First-principles data

tetragonal zirconium trialuminide, at 15 GPa | r2SCAN+rVV10 | density of electronic states g(E) within roughly 0.2 eV on either side of the Fermi level 0.237 states/eV per atom
α-PbO2-type tin dioxide [Pbcn] | HSE03 | calculated direct gap Eg,dir 2.832 eV [measured: SnO2 (Pbcn): band gap = 3.74 eV (film, optical transmission)]